In experiments on NaCl (Fm-3m), the shear modulus is 14.7 GPa, the Young's modulus is 39.96 GPa, the C11 is 48.7 GPa (cubic, single crystal, 298 K), the C12 is 13.1 GPa (300 K) and the C44 is 12.8 GPa (B1 rocksalt, 300 K, earlier experiment). Within PBEsol, rock-salt sodium chloride is found to have a GH of 15.26 GPa, a Hill-averaged Young's modulus of 38.27 GPa, an elastic stiffness constant C11 of 55.20 GPa, an elastic stiffness constant C12 of 11.33 GPa and an elastic stiffness constant C44 of 11.93 GPa.

In experiments on LiF (Fm-3m), the shear modulus is 46 GPa (polycrystal, 298 K), the Young's modulus is 110 GPa, the C11 is 114.4 GPa (single crystal, 293 K, ultrasonic), the C12 is 42 GPa (single crystal, 300 K) and the C44 is 62.8 GPa (cubic, single crystal, 298 K). Within PBEsol, lithium fluoride (LiF) (space group Fm-3m, No. 225) is found to have a GH of 52.35 GPa, a Hill-averaged Young's modulus of 126.7 GPa, an elastic stiffness constant C11 of 127.0 GPa, an elastic stiffness constant C12 of 45.60 GPa and an elastic stiffness constant C44 of 61.97 GPa.

As measured, CaO (Fm-3m) has a shear modulus of 81 GPa, a Young's modulus of 181 GPa (polycrystal, 273 K), a C11 of 224 GPa (lime, single crystal, 298 K), a C12 of 62 GPa (200 K) and a C44 of 80.6 GPa (cubic). Within PBEsol, rock-salt calcium oxide (space group Fm-3m, No. 225) is found to have a GH of 80.17 GPa, a Hill-averaged Young's modulus of 195.4 GPa, an elastic stiffness constant C11 of 230.0 GPa, an elastic stiffness constant C12 of 58.81 GPa and an elastic stiffness constant C44 of 76.74 GPa.

rock-salt SrS (space group Fm-3m) was studied in PBEsol, where its GH equals 34.63 GPa, its Hill-averaged Young's modulus equals 85.39 GPa, its elastic stiffness constant C11 equals 123.1 GPa, its elastic stiffness constant C12 equals 18.38 GPa, its elastic stiffness constant C44 equals 26.11 GPa and its highest Γ-point phonon frequency of the simulation cell equals 217.7 cm^-1.

Measurements on NaBr (Fm-3m) find a shear modulus of 12 GPa (polycrystal, 298 K), a Young's modulus of 29 GPa, a C11 of 38.7 GPa (rock-salt, single crystal, 293 K), a C12 of 9.7 GPa (rock-salt, single crystal, 293 K) and a C44 of 10.15 GPa (NaCl type, single crystal, 298 K, adiabatic). B1 sodium bromide was studied in PBEsol, where its GH equals 12.13 GPa, its Hill-averaged Young's modulus equals 30.63 GPa, its elastic stiffness constant C11 equals 45.59 GPa, its elastic stiffness constant C12 equals 9.47 GPa and its elastic stiffness constant C44 equals 9.24 GPa.

Ba3SrN2Br2 (space group Pm, No. 6) was studied in PBEsol, where its GH equals 20.76 GPa, its Hill-averaged Young's modulus equals 53.89 GPa, its highest Γ-point phonon frequency of the simulation cell equals 368.2 cm^-1, its formation energy referenced to the R-3m phases of Sr2NBr and Ba2NBr equals 8.586 meV atom⁻¹, its polycrystalline Poisson's ratio ν (Hill average) equals 0.298 and its speed of sound (longitudinal, polycrystalline) equals 3.703 km/s.

W2GeSi (space group P-6m2, No. 187) was studied in PET-MAD-S 1.6 (machine-learned potential), where its GH equals 142.3 GPa, its Hill-averaged Young's modulus equals 350.6 GPa, its elastic stiffness constant C11 equals 323.6 GPa, its elastic stiffness constant C12 equals 131.2 GPa, its elastic stiffness constant C13 equals 152.7 GPa and its elastic stiffness constant C33 equals 478.5 GPa.

Within PET-OMAD-S (machine-learned potential), In3AlP4 (space group P3m1, No. 156) is found to have a GH of 31.99 GPa, a Hill-averaged Young's modulus of 83.12 GPa, an elastic stiffness constant C11 of 113.9 GPa, an elastic stiffness constant C12 of 51.27 GPa, an elastic stiffness constant C13 of 39.54 GPa and an elastic stiffness constant C33 of 132.9 GPa.

half-Heusler LiInSn was studied in PET-OMAD-S (machine-learned potential), where its GH equals 17.38 GPa, its Hill-averaged Young's modulus equals 45.28 GPa, its elastic stiffness constant C11 equals 53.91 GPa, its elastic stiffness constant C12 equals 30.44 GPa, its elastic stiffness constant C44 equals 22.61 GPa and its polycrystalline Poisson's ratio ν (Hill average) equals 0.303.

Within PBEsol, AlBP2 (space group P3m1) (-3% uniaxial strain along [1-100]) is found to have a GH of 68.77 GPa, a Hill-averaged Young's modulus of 171.5 GPa, a ΔE vs. the undeformed cell of 8.399 meV atom⁻¹, a longitudinal stress in uniaxial tension (+) or compression (−) of -5.423 GPa, a polycrystalline Poisson's ratio ν (Hill average) of 0.247 and a speed of sound (longitudinal, polycrystalline) of 8.741 km/s.

NaCl-type magnesium selenide was studied in PET-OMat-S+D3(BJ) (machine-learned potential), where its GH equals 46.50 GPa, its Hill-averaged Young's modulus equals 112.8 GPa, its elastic stiffness constant C11 equals 134.7 GPa, its elastic stiffness constant C12 equals 30.91 GPa, its elastic stiffness constant C44 equals 43.20 GPa and its polycrystalline Poisson's ratio ν (Hill average) equals 0.213.

rock-salt tin monophosphide (space group Fm-3m, No. 225) was studied in PET-OMat-S (machine-learned potential), where its GH equals 40.99 GPa, its Hill-averaged Young's modulus equals 101.8 GPa, its elastic stiffness constant C11 equals 148.8 GPa, its elastic stiffness constant C12 equals 24.43 GPa, its elastic stiffness constant C44 equals 30.82 GPa and its polycrystalline Poisson's ratio ν (Hill average) equals 0.242.

rock-salt barium sulfide (space group Fm-3m, No. 225) was studied in LDA, where its GH equals 27.57 GPa, its Hill-averaged Young's modulus equals 70.11 GPa, its elastic stiffness constant C11 equals 116.9 GPa, its elastic stiffness constant C12 equals 18.15 GPa and its elastic stiffness constant C44 equals 18.27 GPa.

Ru2RhNi (space group P3m1) was studied in MACE-MPA-0 (machine-learned potential), where its GH equals 136.9 GPa, its Hill-averaged Young's modulus equals 350.3 GPa, its elastic stiffness constant C11 equals 505.9 GPa, its elastic stiffness constant C12 equals 180.7 GPa, its elastic stiffness constant C13 equals 150.1 GPa and its elastic stiffness constant C33 equals 422.3 GPa.

LaCd2Ge2 (space group P-3m1, No. 164) was studied in MACE-MPA-0 (machine-learned potential), where its GH equals 27.38 GPa, its Hill-averaged Young's modulus equals 70.67 GPa, its elastic stiffness constant C11 equals 113.3 GPa, its elastic stiffness constant C12 equals 40.94 GPa, its elastic stiffness constant C13 equals 35.46 GPa and its elastic stiffness constant C33 equals 70.77 GPa.

Within PET-OMAD-S (machine-learned potential), CsK2La3S6 (space group C2/m) is found to have a GH of 18.94 GPa, a Hill-averaged Young's modulus of 48.79 GPa, a highest Γ-point phonon frequency of the simulation cell of 220.9 cm^-1, a formation energy referenced to the R-3m phases of KLaS2 and CsLaS2 of 13.95 meV atom⁻¹, a polycrystalline Poisson's ratio ν (Hill average) of 0.288 and a speed of sound (longitudinal, polycrystalline) of 4.064 km/s.